formula  symmetry  system  measured  method  remark  result
LuNaTe2  P63/mmc  -  -  r2SCAN  -  stiffness matrix element C13 16.23 GPa; stiffness matrix element C33 59.28 GPa; stiffness matrix element C44 7.10 GPa; ν_VRH 0.304; aggregate compressional wave velocity V_P 2.982 km/s; speed of sound (shear waves, polycrystal) 1.583 km/s
PSb2Te4  R-3m  -  -  rVV10  -  density ρ 5.974 g/cm³; avg. NN distance r_NN 3.018 angstrom; lattice parameter a 4.399 angstrom; c-axis lattice parameter 39.06 angstrom; avg. NN distance at the P site (6 neighbors) 2.961 angstrom
Li2ZnGeS4  C2  -  Li2ZnGeS4 (Pc): volume 19.84 Å³/atom (296 K, diffraction)  SevenNet-l3i5+D3(BJ) (machine-learned potential)  -  atomic volume 19.4 Å3/atom
SnGe3Te4  R-3m  -  -  r2SCAN  -  atomic volume 28.0 Å3/atom
C20H17ClN2O4  P1  under 8 GPa  -  r²SCAN+D3(BJ)  -  calculated E_g^dir 3.114 eV
FeRuSnZr  F-43m  -  -  optPBE-vdW  without LO-TO splitting  highest Γ-point phonon frequency 214 cm-1
LiRuPb2O6  I4/m  -  -  PBEsol  -  atomic volume 11.8 Å3/atom
zinc-blende HgSe  F-43m  -  volume 28.15 Å³/atom (diffraction)  MACE-MPA-0+D3(BJ) (machine-learned potential)  -  atomic volume 29.7 Å3/atom
YCo2Al2  I4/mmm  -  -  HSE06  -  stiffness matrix element C33 190.5 GPa; stiffness matrix element C44 30.33 GPa; ν_VRH 0.369; aggregate compressional wave velocity V_P 5.603 km/s; speed of sound (shear waves, polycrystal) 2.556 km/s; Debye temperature from elastic constants 342.6 K
HfTi2Si3  C2  -  -  HSE06  -  average DOS within approximately ±0.4 eV of the Fermi level 0.306 states/eV per atom
ZrV2WN2  P4mm  -  -  r2SCAN  -  average DOS within approximately ±0.4 eV of the Fermi level 0.501 states/eV per atom
ordered Mg0.8Zn0.2S0.8Se0.2  R3m  -  -  r²SCAN+rVV10  doubtful: it includes the strain energy of another functional's geometry  formation energy per atom -1.51 eV atom⁻¹
Bi2Ti  Pnma  -  -  r2SCAN  -  atomic volume 24.8 Å3/atom
AsGa4In3P6  R3m  -  -  PBEsol  -  formation energy per atom -0.27 eV atom⁻¹
ordered Cd0.25Hg0.75Se0.5Te0.5  R3m  under 2 GPa  -  PBEsol  -  calculated band gap 0.00 eV
AsCHf2  P63/mmc  +1% (0001) biaxial strain  -  HSE06  -  atomic volume 16.0 Å3/atom
AlSb  R-3m  -  AlSb (F-43m): volume 28.86 Å³/atom (diffraction)  LDA+SOC  -  atomic volume 22.1 Å3/atom
MnO2  Pnnm  -  MnO2 (β): band gap 0.26 eV (thermal gap from intrinsic conduction, intrinsic conductivity vs temperature)  r2SCAN  -  calculated band gap 0.31 eV
Ce2Ir3PdSi4  P-4m2  under 7.5 GPa  -  PBEsol  -  volumetric strain -3.885 %
BiNS2Cl6  Immm  -  -  PET-OMAD-S+D3(BJ) (machine-learned potential)  without LO-TO splitting  highest Γ-point phonon frequency 1497 cm-1
Ge2H6O2S  Cmcm  -2.25% uniaxial strain parallel to [010]  -  G0W0+BSE  -  exciton binding energy (lowest direct state) 1.149 eV; lowest bright exciton energy 4.609 eV; 589 nm refractive index with excitonic contributions included 1.776
BaCoO6Ta  P312  ferromagnetic alignment  -  HSE06  -  magnetic moment 0.22 μ_B/atom
ordered Hf0.75Ti0.25Se2  R-3m  -  -  BEEF-vdW  -  formation energy per atom -1.26 eV atom⁻¹
Fe8MnPd4Pt3  P4mm  -  -  r2SCAN  -  magnetic moment 1.93 μ_B/atom